Crystal; Symmetry; System; Theory; Remark; Result; experiment
IrCuAl2; Fm-3m; -; MS1; -; enthalpy of formation -0.6 eV/atom; -
CsRbS₂; Imm2; -; r²SCAN; -; "lowest optical-branch frequency at the BZ center (negative for an imaginary mode) 56.10 cm-1; average κ_L at 300 K 1.065 W/(m K); orientation-averaged phonon thermal conductivity at 300 K for isotopically pure material 1.063 W/(m K)"; -
Si-III; -; under biaxial strain of +0.5% in the (111) plane; GFN1-xTB (tight binding); -; "ΔE vs. the undeformed cell 0.411 meV per atom; average in-plane stress (tensile positive) 0.652 GPa"; -
CsRbLiInH6; P3m1; -; PBEsol; -; "lowest optical-branch frequency at the BZ center (negative for an imaginary mode) 45.03 cm-1; average high-frequency dielectric constant 3.776; orientationally averaged refractive index in the long-wavelength limit 1.943; n_e − n_o 0.079"; -
B2 PdAl; Pm3̄m; under biaxial strain of +2.4% in the (001) plane; HISS; -; theoretical bandgap 0.0 eV; -
Sn₃Si₂; Imm2; -; GFN1-xTB (tight binding); without LO-TO splitting; highest phonon wavenumber at q = 0 (without LO–TO splitting) 426 cm-1; -
LuPdCuSn; F4̄3m; keeping the ScPdCuSn lattice; HSE12s; without LO-TO splitting; highest phonon wavenumber at q = 0 (without LO–TO splitting) 161 cm-1; -
Zn2HfTiO6; R3; -; HSE06+BSE; -; "lowest direct exciton binding energy 0.917 eV; energy of the first bright exciton 4.247 eV; n(589 nm) with excitonic effects 2.224"; -
Ag₂ZnGeTe₄; I4̄2m; -; MACE-MPA-0 (machine-learned potential); -; mean atomic volume 32 Å3/atom; -
Ca₅NbO₆; C2/m; -; PBEsol; -; mean atomic volume 13 Å3/atom; -
Sr₄ZnCdBi₄; Cm; under biaxial strain of +2.4% in the (001) plane; PBEsol; -; mean atomic volume 34 Å3/atom; -
alpha-Bi₂Se₃; -; -4.5% uniaxial strain parallel to [0001]; LDA; -; mean atomic volume 27 Å3/atom; unstrained Bi2Se3 (R-3m): volume = 28.38 Å³/atom (diffraction)
InGaAlP₃; P3m1; -; r²SCAN; -; "unit cell dimension a 3.961 Å; lattice parameter c 9.751 Å; ρ_calc 3.815 g/cm3; average nearest-neighbor distance ⟨d_NN⟩ 2.390 Å"; -
ScRhSe; F-43m; -; MACE-MPA-0 (machine-learned potential); -; enthalpy of formation -1.0 eV/atom; -
Ca₄P₂ClI; R3̄m; -; HSE06; -; theoretical bandgap 2.4 eV; -
Ni₂SnSb; P6̄m2; -; HSE06; -; theoretical bandgap 0.0 eV; -
Fe2P-type BaCl₂; -; -; LDA; doubtful: it includes the strain energy of another functional's geometry; enthalpy of formation -2.8 eV/atom; BaCl2 (Pnma): formation enthalpy = -197 kcal/mol (298 K)
Mg7CdO8; Cmmm; on the lattice of Mg7ZnO8; DD-r²SCANH; -; theoretical minimum direct energy gap 7.261 eV; -
Sr₂Zn₃Al₄Si; P4̄m2; -; r²SCAN; -; enthalpy of formation -0.3 eV/atom; -
Y₂Mn₂CoNiGe₄; C222; -; r²SCAN+rVV10; -; mean atomic volume 17 Å3/atom; -
Pb₃SSe₂; P3̄m1; -; TASK; doubtful; harmonic mean of the directional hole effective masses 0.173 m_0; -
AcAgOSe; P4/nmm; -; r²SCAN+D3(BJ); -; harmonic mean of the directional hole effective masses 0.468 m_0; -
AlPt₂Si₂; C2/m; -; MACE-MPA-0 (machine-learned potential); -; lowest optical-branch frequency at the BZ center (negative for an imaginary mode) 72.78 cm-1; -
HfTi₃Ga₂N₂; P3m1; -; SevenNet-0 (machine-learned potential); without LO-TO splitting; highest phonon wavenumber at q = 0 (without LO–TO splitting) 546 cm-1; -
BeMgSn₂As₄; I4̄2m; -; r²SCAN+SOC; -; mean atomic volume 25 Å3/atom; -
InGa₂AsSb₂; P3m1; -3.6% biaxial strain in (0001), no Poisson relaxation; r²SCAN; -; "density of states within about 0.2 eV of the Fermi energy 0.051 states/eV per atom; ΔE vs. the undeformed cell 31.98 meV per atom; average in-plane stress (tensile positive) -5.349 GPa"; -
AgNi₂Cu₃; P6/mmm; -; EAM (force field); without LO-TO splitting; highest phonon wavenumber at q = 0 (without LO–TO splitting) 348 cm-1; -
CaTiSb2; R3m; -; LAK; -; "density of states within about 0.2 eV of the Fermi energy 0.364 states/eV per atom; ⟨v_F⟩ 4.208 10⁵ m/s"; -
SrZnInAl2; Imm2; -; r²SCAN; -; mean atomic volume 23 Å3/atom; -
Ti₃Ir; Immm; -; MACE-MPA-0 (machine-learned potential); -; mean atomic volume 16 Å3/atom; Ti3Ir (Pm-3n): volume = 15.71 Å³/atom (diffraction)
Mg2AuGaSe4; I-42m; at 8 GPa; HSE06; -; theoretical bandgap 2.3 eV; -
Sr2RhAuN; P4/mmm; -; r²SCAN; -; "unit cell dimension a 5.377 Å; lattice parameter c 3.789 Å; ρ_calc 7.414 g/cm3; average nearest-neighbor distance ⟨d_NN⟩ 2.491 Å"; -